Direct gap: theory against experiment

### ZrNCl (R-3m)
| source | value | notes |
|---|---|---|
| DFT (r2SCAN) | 2.46 eV | calculated |
| DFT-PBE | 2.11 eV | calculated |
| DFT (LDA) | 2.07 eV | calculated |
| experiment | 3.4 eV | smallest direct gap, at an unstated temperature, by optical absorption |

### BiCuW2O8 (P-1)
| source | value | notes |
|---|---|---|
| hybrid DFT (HSE06) | 2.44 eV | calculated |
| DFT (r2SCAN) | 1.43 eV | calculated |
| DFT-PBE | 1.35 eV | calculated |
| experiment | 1.97 eV | smallest direct gap, triclinic, powder, steady-state photoluminescence |
| experiment | 1.95 eV | smallest direct gap, triclinic, powder, UV-vis absorption |

### spinel ZnFe2O4
| source | value | notes |
|---|---|---|
| GW (G0W0@r2SCAN) | 2.38 eV | calculated |
| DFT (r2SCAN) | 1.31 eV | calculated |
| DFT-PBE | 0.37 eV | calculated |
| experiment | 2.33 eV | smallest direct gap, spinel, ceramic, optical, partially inverted spinel, diffuse reflectance |
| experiment | 2.3 eV | smallest direct gap, spinel, optical |

### CaSe (Fm-3m)
| source | value | notes |
|---|---|---|
| DFT-PBEsol | 2.87 eV | calculated |
| MS2 | 3.45 eV | calculated |
| DFT (LDA) | 2.70 eV | calculated |
| experiment | 4.9 eV | smallest direct gap, NaCl structure, 2 K, at X |
| experiment | 4.9 eV | smallest direct gap, at an unstated temperature |

### rock-salt PbS (Fm-3m)
| source | value | notes |
|---|---|---|
| GW (G0W0@PBE) | 0.49 eV | calculated |
| DFT-PBEsol | 0.18 eV | calculated |
| DFT-PBE | 0.22 eV | calculated |
| experiment | 0.41 eV | smallest direct gap, rocksalt, 300 K |

### Rb2PdC2 (P-3m1)
| source | value | notes |
|---|---|---|
| hybrid DFT (HSE06) | 2.42 eV | calculated |
| DFT-PBEsol | 1.50 eV | calculated |
| GW (G0W0@PBE) | 2.12 eV | calculated |
| experiment | 2.77 eV | smallest direct gap, powder, diffuse reflectance |

### zinc-blende AlAs (F-43m)
| source | value | notes |
|---|---|---|
| GW (G0W0@PBEsol) | 2.90 eV | calculated |
| mBJ | 2.88 eV | calculated |
| GW (G0W0@PBE) | 2.72 eV | calculated |
| experiment | 3.0 eV | smallest direct gap, 300 K |
| experiment | 3.03 eV | smallest direct gap, zincblende, 300 K, excitonic gap, high impurity content, photoluminescence |

### half-Heusler ZrNiSn (F-43m)
| source | value | notes |
|---|---|---|
| DFT-PBEsol | 0.86 eV | calculated |
| PBE0 | 1.84 eV | calculated |
| GW (G0W0@PBE) | 1.63 eV | calculated |
| experiment | 1.0 eV | smallest direct gap, half-Heusler, single crystal, optical reflectivity with Kramers-Kronig analysis |